Compound	Symmetry	Case	expt.	Method	Result
BiAu3I6	P312	-	-	HSE	calculated band gap 2.72 eV
CsPbIO6	P312	-	-	an optimally tuned hybrid (PBE-based, with a spin-orbit correction)	calculated Eg,dir − Eg,fund (OT hybrid functional) 0.11 eV
orthorhombic NiGe	-	-	-	GGA-PBE	magnetic moment 0.00 μB per atom
MgSbS2Br	C2/m	-	-	HSE	calculated band gap 2.64 eV
PbMg(TeO3)2	P3m1	-	-	HSE	calculated band gap 4.17 eV
Cs2ZrWN4	I-4	-	-	r²SCAN	enthalpy of formation -1.00 eV/atom
V5CAs3	P63/mcm	-	-	GGA-PBE	magnetic moment 0.00 μB per atom
Lu2NiPt	Amm2	-	-	r²SCAN	density ρ 12.71 g/cm3; energy relative to competing phases 3 meV atom⁻¹; energy of cohesion 5.66 eV/atom; N(EF) 0.63 per eV per atom
GeVO4	I41md	metal: Li, role: cathode	-	r²SCAN	average voltage vs. Li down to 1.5 V 2.37 V; capacity for lithium uptake on discharge to 1.5 V 429 mAh/g; ΔV/V (Li half-cell, discharged to 1.5 V) 86 %
LiTcN2	P63/mmc	-	-	r²SCAN	volume 9.0 A^3/atom
ZrPtGe	Pnma	-	volume 16.91 Å³/atom (295 K, diffraction)	r²SCAN	volume 17.1 A^3/atom
LaGa4	I4/mmm	-	-	r²SCAN	volume 20.4 A^3/atom
NbWCl6	C2	-	-	r2SCAN+U+rVV10	largest site-resolved magnetic moment 1.54 Bohr magnetons; magnetic polarization J 0.00 T
Bi4Fe6O15	R3m	-	-	r2SCAN+rVV10	density ρ 6.15 g/cm3; energy of cohesion 4.76 eV/atom
Mg3SeBr4	I212121	-	-	GGA-PBE	calculated band gap 3.86 eV
K10Nb10V6O45	P-3m1	-	-	r2SCAN+rVV10	magnetic moment 0.00 μB per atom
CaCuGa	Pnma	-	-	r²SCAN	magnetic moment 0.00 μB per atom
half-Heusler MnIrSn	-	-	-	r²SCAN	modulus of elasticity in shear 46 GPa; E 124 GPa
Pb3GeO5	P21	-	-	GGA-PBE	magnetic moment 0.00 μB per atom
LaCu3Fe4O12	Im-3	-	-	GGA-PBE	density ρ 6.27 g/cm3; energy relative to competing phases -4 meV atom⁻¹; energy of cohesion 4.92 eV/atom; N(EF) 0.45 per eV per atom
LuYAl2O6	Pmn21	-	-	an optimally tuned hybrid (PBE-based, with a spin-orbit correction)	calculated Eg,dir − Eg,fund (OT hybrid functional) 0.03 eV
ZrCCl8	P-1	-	-	r2SCAN+rVV10	calculated lowest direct bandgap 4.01 eV
CsInP2	P-421m	-	-	r2SCAN+rVV10	enthalpy of formation -0.49 eV/atom
ordered TiNiGe0.5Si0.5	Pmc21	-	-	r²SCAN	enthalpy of formation -0.79 eV/atom
Na2FeP	P4/nmm	-	-	r²SCAN	enthalpy of formation -0.33 eV/atom
ZnGa2GeAs4	I-4	-	-	a fit to the RPA's screening (on r2SCAN's bands)	range-separation parameter 1.20 Å⁻¹
U3P3S	P21/m	-	-	r²SCAN	density ρ 9.09 g/cm3; energy relative to competing phases 61 meV atom⁻¹; energy of cohesion 5.56 eV/atom; N(EF) 0.63 per eV per atom
Li7Mn4N8	P3m1	double counting: following, kelvin: 600	-	PBEsol+DMFT at 600 K, paramagnetic	charge gap of the paramagnetic DMFT solution 0.0 eV; DMFT long-time local moment along one axis in the paramagnetic state, maximum over sites 2.8 Bohr magnetons; max. local √⟨m_z²⟩ (DMFT) 3.13 Bohr magnetons
Nb2BN	Cmcm	-	-	r²SCAN	bulk modulus 299 GPa
Y2MnFe3	R-3m	-	-	r²SCAN	calculated band gap 0.00 eV
Tl2O3	C2/m	-	-	r²SCAN	magnetic moment 0.00 μB per atom
ZnMn2Se3	Imm2	-	-	r²SCAN	volume 24.2 A^3/atom